First-principles data

ZnRh₃La₂ (No. 166) by PET-MAD-S 1.6 (machine-learned potential) => isotropic shear modulus μ (Hill approximation) 33.03 GPa, Hill-averaged Young's modulus 90.04 GPa, single-crystal elastic constant C11 157.5 GPa, single-crystal elastic constant C12 65.46 GPa, single-crystal elastic constant C13 87.51 GPa, single-crystal elastic constant C33 207.4 GPa
NiZrTi (No. 107) by DFT-HSE06 => average DOS within approximately ±0.2 eV of the Fermi level 0.923 states/eV per atom, average band velocity magnitude at E_F 2.921 10⁵ m/s
HfZn₂O₄ (No. 12) by SCAN+rVV10 => hole conductivity effective mass (directional harmonic mean) 1.293 m_0
Ca₃SiO (No. 74), (001) in-plane biaxial strain of +2% by DFT-HSE06 => cell length a 6.778 Å, lattice parameter b 9.588 Å, c-axis length 6.611 Å, volumetric mass density 2.540 g/cm³, average nearest-neighbor distance 2.526 Å, minimum first-shell coordination distance d_min of Ca 2.374 Å; vs experimental value: Ca3SiO (Imma): a = 6.67, b = 9.43, c = 6.67 Å (powder X-ray diffraction, on the paper's own axes)
In2Br4ICl (Cm) by r2SCAN+D3(BJ) => frequency of the lowest Γ-point optical mode (negative values denote imaginary frequencies) 52.32 cm⁻¹
MgTiNi2 (Fm-3m), on the lattice of MgZrNi2 by DFT (LDA) => magnetic moment per atom 0.00 Bohr magnetons per atom
Hg₄SSe₂Te (No. 160) by DFT-PBEsol (remark: without LO-TO splitting) => top zone-centre optical mode 240 cm⁻¹
Zr₅TiN₆ (No. 123) by DFT (LDA) => average DOS within approximately ±0.4 eV of the Fermi level 0.348 states/eV per atom
BaAgSb (P63/mmc) by SevenNet-0+D3(BJ) (machine-learned potential) => cell volume per atom 30.9 Å³/atom; vs experimental value: volume 30.99 Å³/atom (diffraction)
K₅H₄Cl (No. 71), keeping the Rb₅H₄Cl lattice by SevenNet-0 (machine-learned potential) (remark: without LO-TO splitting) => top zone-centre optical mode 492 cm⁻¹
MgHg4STe4 (I-4m2) by PET-OMat-S (machine-learned potential) => frequency of the lowest Γ-point optical mode (negative values denote imaginary frequencies) 17.07 cm⁻¹
TlLiGeF₆ (No. 149) by PET-OMat-S (machine-learned potential) => single-crystal elastic constant C44 10.13 GPa, Poisson's ratio (Voigt–Reuss–Hill average) 0.330, longitudinal sound velocity v_l (polycrystalline) 3.073 km s⁻¹, transverse acoustic velocity v_T in polycrystalline form 1.550 km s⁻¹, Debye temperature Θ_D from the average sound velocity 204.1 K
GaS (No. 166), uniaxial strain ∥ [112̄0]: -1% by MACE-MPA-0+D3(BJ) (machine-learned potential) => strain energy E_s 0.714 meV/atom, axial stress under uniaxial loading (tensile positive) -1.046 GPa
SnAlNaTe₂Se₂ (No. 5) by MS1 (remark: doubtful) => hole conductivity effective mass (directional harmonic mean) 1.567 m_0
ScAuAg2 (I4/mmm) by MS-B86bl => average DOS within approximately ±0.2 eV of the Fermi level 0.355 states/eV per atom, average band velocity magnitude at E_F 6.082 10⁵ m/s
Cd3Sn3S4Se2 (P3m1) by DFT-HSE06 (remark: doubtful: it includes the strain energy of another functional's geometry) => heat of formation -0.46 eV per atom
Al2BiSbTe4 (P2/m) by DFT-r2SCAN => ⟨d⟩ from the Sb site to its 6 NNs 3.203 Å
low cristobalite (SiO₂), (001) in-plane biaxial strain of -0.5% by DFT-r2SCAN (remark: without LO-TO splitting) => top zone-centre optical mode 1201 cm⁻¹; vs experimental value: unstrained SiO2 (P41212): highest zone-centre phonon 1196 cm⁻¹ (powder, infrared spectroscopy)
ZnLaSi (No. 119), keeping the LaAuSi lattice by r2SCAN+D4 => average DOS within approximately ±0.2 eV of the Fermi level 0.589 states/eV per atom
TiSnS3Se (Pm), at 2 GPa by r2SCAN+D3(BJ) => frequency of the lowest Γ-point optical mode (negative values denote imaginary frequencies) -52.27 cm⁻¹
CrB-type YSi (No. 63), uniaxial strain ∥ [100]: -0.8% by DFT-HSE06 => cell volume per atom 21.4 Å³/atom
Ba₂GeSiN₄ (No. 82) by DFT (LDA) (remark: doubtful: it includes the strain energy of another functional's geometry) => heat of formation -1.04 eV per atom
Al₂Ga₅P₃Sb₄ (No. 160) by PET-OMAD-S+D3(BJ) (machine-learned potential) => frequency of the lowest Γ-point optical mode (negative values denote imaginary frequencies) 27.22 cm⁻¹
AlBaGeF (No. 129) by DFT-r2SCAN => cell length a 4.228 Å, c-axis length 9.887 Å, volumetric mass density 4.809 g/cm³, average nearest-neighbor distance 2.620 Å